Crystal	Space group	System	lab value	Functional	Remark	Result
ordered Mg0.5Zn0.5O	No. 8	uniaxial [100] strain of -3%	-	PET-MAD-S 1.6 (machine-learned potential)	-	volume 11.7 Å³/atom
NiRuGe2	No. 11	(001)-plane biaxial strain: +2.4%	-	PET-MAD-S 1.6 (machine-learned potential)	-	volume 14.4 Å³/atom
MoSiC2	No. 115	-	-	MACE-MPA-0 (machine-learned potential)	-	elastic constant C44 58.06 GPa; Poisson's ratio (Hill average) 0.305; longitudinal speed of sound in a polycrystal 6.791 km/s; transverse speed of sound in a polycrystal 3.598 km/s; elastic Debye temperature 529.6 K
brookite titania	No. 61	-	TiO2 (anatase, I41/amd): electron mass = 1 m_e (approximate)	DFT (PBEsol)	-	mean electron effective mass 1.41 m_e
CdZn2Te3	P3m1	at 2 GPa	-	HSE06@PBE	-	theoretical smallest direct gap 1.599 eV
copper	-	-	bulk modulus = 137 GPa (fcc)	DFT (PBE)	-	bulk modulus 142 GPa
ZnMgSSe	No. 156	(0001)-plane biaxial strain: -1.2%	-	MACE-MPA-0 (machine-learned potential)	-	volume 23.2 Å³/atom
Nb4AsP3	C2	+2.4% biaxial strain in the (001) plane, other dimensions held	-	PET-OMat-S (machine-learned potential)	-	energy relative to the unstrained cell 24.27 meV/atom; mean in-plane stress, positive in tension 9.159 GPa
PrFe4Ga8	I4/mmm	-	-	DFT (PBE)	-	volume 15.2 Å³/atom
ZrGe2N4	R3m	-1.5% uniaxial strain along [0001]	-	DFT (PBEsol)	-	energy relative to the unstrained cell 1.970 meV/atom; uniaxial stress, positive in tension -3.456 GPa
SnPbP2	No. 160	-	-	PBE+D3(BJ)	-	lattice constant a 4.019 Å; lattice constant c 26.16 Å; density 5.280 g/cm³; mean distance to the nearest neighbour 2.561 Å
SrCaNF	No. 160	-	-	r2SCAN meta-GGA	-	volume 17.1 Å³/atom
Bi2FeAlO6	C2/m	at 8 GPa	-	AM05	-	density of states within about 0.2 eV of the Fermi level 0.289 states/eV per atom; spin polarisation near the Fermi level -58.46 %
CuCo4Ta2Ti3	No. 99	-	-	MACE-MPA-0 (machine-learned potential)	doubtful: it relaxed to a cell whose proportions differ from the given one's by over 8%	volume 13.8 Å³/atom
Zn2Cd2MgO5	No. 160	-	-	MACE-MPA-0 (machine-learned potential)	-	lowest optical phonon at the zone centre (negative if imaginary) 36.55 cm⁻¹
cubic niobium mononitride	-	in the unit cell of ZrN	unstrained NbN (Fm-3m): bulk modulus = 292 GPa (single crystal, from measured single-crystal elastic constants)	AM05	-	bulk modulus 189 GPa
manganese(II) chromite	No. 109	(100)-plane biaxial strain: -1.5%	unstrained MnCr2O4 (phase not stated): saturation moment per atom = 0.171 μB (4.2 K, measured at 10 kOe)	WC	-	net magnetic moment 0.00 μB/atom
Hf2SeSCl4	P4/mmm	-	-	DFT (PBE)	-	theoretical smallest direct gap 0.931 eV
MoSeTe	-	sheet	-	r2SCAN meta-GGA	doubtful	electron affinity 4.21 eV
Mo3TaN4	No. 12	-	-	DFT (PBEsol)	-	density of states within about 0.2 eV of the Fermi level 0.466 states/eV per atom
CuFeSe2	P3m1	-	-	DFT-LDA	-	net magnetic moment 0.88 μB/atom
Rb2SeBr6	No. 225	in the unit cell of K2SeBr6	-	DFT (PBEsol)	-	mean distance to the nearest neighbour 2.808 Å; mean distance from the Rb site to its 12 nearest neighbours 3.661 Å
Cu2ScGaO4	P312	-	-	DFT (PBE)	-	mean electron effective mass 0.59 m_e
TbCr6Si6	P6/mmm	-	-	DFT (PBE)	-	volume 13.4 Å³/atom